| Compound | Symmetry | System | Theory | Remark | Result | lab value |
|---|---|---|---|---|---|---|
| alunite (KAl₃(SO₄)₂(OH)₆) | - | - | rVV10, Reuss's bound, as under hydrostatic pressure | - | compression modulus 63 GPa | - |
| orthorhombic CaCl2 | Pnnm | - | hybrid DFT (HSE06) | - | cell volume per atom 28.7 A^3/atom | volume 28.09 Å³/atom (diffraction) |
| La4Cu6MnS10 | P-1 | - | PBE+U | - | calculated Eg^dir 1.60 eV | - |
| Tl2SeO4 | Pnma | - | r2SCAN+rVV10 | - | cell volume per atom 18.1 A^3/atom | volume 18.91 Å³/atom (diffraction) |
| monoclinic AlI₃ (aluminium iodide) | No. 14 | - | B3LYP | it relaxed far from the starting structure | calculated band gap 4.74 eV | - |
| xenotime-type lutetium orthophosphate | - | - | vdW-DF3-opt2 | - | isotropic shear modulus 72.4 GPa; effective isotropic Young modulus Y 188 GPa; isotropic transverse contraction ratio 0.300; C11 297 GPa; C12 31.8 GPa; C13 103 GPa | shear modulus 73.3 GPa (Hill average of elastic constants measured by Brillouin scattering), Young's modulus 192.1 GPa (Hill average of elastic constants measured by Brillouin scattering), Poisson's ratio 0.31 (Hill average of elastic constants measured by Brillouin scattering), C11 320 GPa (Brillouin scattering), C12 36 GPa (Brillouin scattering), C13 115 GPa (Brillouin scattering) |
| NbMn2 | P63/mmc | - | vdW-DF3-opt2 | - | cell parameter a 4.776 Å; c-axis lattice parameter 7.847 Å | a = 4.89, c = 7.997 Å (C14 Laves, MgZn2-type, 300 K, single crystal XRD) |
| rock-salt tin(II) telluride | No. 225 | - | PET-OMat, harmonic, on a structure that the potential relaxed and DFT didn't | negative for an imaginary frequency, so the structure is unstable in this method | zone-center transverse-optic mode frequency ωTO -28.1 cm⁻¹ | zone-centre TO phonon 3.2 meV (rock salt, 4 K) |
| orthorhombic Cs₂AgVS₄ | No. 70 | geometry from r2SCAN plus rVV10 nonlocal correlation | G₀W₀@r2SCAN | - | calculated Eg^dir 3.05 eV | - |
| monoclinic NaSmP₂S₆ | No. 14 | - | r2SCAN+D4 | - | cell volume per atom 21.8 A^3/atom | volume 21.80 Å³/atom (diffraction) |
| orthorhombic CsTmZnTe₃ | No. 63 | - | DFT-PBE | 4f levels left out | calculated band gap 1.40 eV | - |
| tetragonal thallium monoselenide | No. 140 | - | rev-vdW-DF2 | - | E_f -0.26 eV atom⁻¹ | formation enthalpy -61.1 kJ/mol (tetragonal, 298 K) |